HSE gives monoclinic PbHg₂ZnSe₄ (space group Pm) (remark: without LO-TO splitting) an ω_max(Γ) of 202 cm-1.
GGA-PBEsol predicts that rhombohedral ordered In₀.₂₅Ga₀.₇₅As₀.₅Sb₀.₅ (space group R3m) ((112̄0) in-plane biaxial strain of +3%) (remark: without LO-TO splitting) has an ω_max(Γ) of 234 cm-1.
GGA-PBEsol gives monoclinic CuB₂O₄ (copper(II) metaborate) (space group C2/c) (remark: not the ground state; without LO-TO splitting) an ω_max(Γ) of 1103 cm-1.
MACE-MPA-0 (machine-learned potential) gives 3R-LaCuO₂ (+3% strain along [112̄0], no Poisson relaxation) (remark: without LO-TO splitting) an ω_max(Γ) of 608 cm-1. In the lab, unstrained LaCuO2 (3-layer polytype, R-3m) shows a highest zone-centre phonon of 652 cm⁻¹ (powder, Raman).
HSE gives tetragonal CdSn₃Te₄ (space group P4/mmm) (remark: without LO-TO splitting) an ω_max(Γ) of 114 cm-1.
DFT-LDA predicts that hexagonal molybdenum monophosphide ((112̄0) in-plane biaxial strain of -3%) (remark: without LO-TO splitting) has an ω_max(Γ) of 448 cm-1. In experiments on unstrained MoP (P-6m2), the highest zone-centre phonon is 409 cm⁻¹ (single crystal, Raman at room temperature).
GGA-PBEsol predicts that monoclinic ordered Pb₂CdS₁.₅Se₁.₅ (space group C2/m) (remark: without LO-TO splitting) has an ω_max(Γ) of 212 cm-1.
GGA-PBEsol predicts that cubic ErPdBi (space group F4̄3m) (remark: without LO-TO splitting) has an ω_max(Γ) of 132 cm-1.
HSE gives trigonal W₂Nb₂CN (space group P3m1) (remark: without LO-TO splitting) an ω_max(Γ) of 665 cm-1.
PET-OMat-S+D3(BJ) (machine-learned potential) predicts that orthorhombic LaYSe₃ (space group Pnma) (remark: without LO-TO splitting) has an ω_max(Γ) of 211 cm-1.
r²SCAN gives HgSnBiP (space group I212121) (on the lattice of HgSnBiAs) (remark: without LO-TO splitting) an ω_max(Γ) of 265 cm-1.
PET-OMAD-S (machine-learned potential) predicts that BeCd3SeTe3 (space group Cm) (remark: without LO-TO splitting) has an ω_max(Γ) of 429 cm-1.
GGA-PBEsol gives cubic Ir₇Ga (space group Fm3̄m) (remark: without LO-TO splitting) an ω_max(Γ) of 219 cm-1.
PET-OMAD-S (machine-learned potential) gives cubic CaPdCu₄ (space group F4̄3m) (remark: without LO-TO splitting) an ω_max(Γ) of 294 cm-1.
GGA-PBEsol gives orthorhombic CaMgSeS (space group Amm2) (-2.4% uniaxial strain parallel to [010]) (remark: without LO-TO splitting) an ω_max(Γ) of 352 cm-1.
r²SCAN predicts that rhombohedral K₄ZnSb₂ (space group R3̄m) (remark: without LO-TO splitting) has an ω_max(Γ) of 285 cm-1.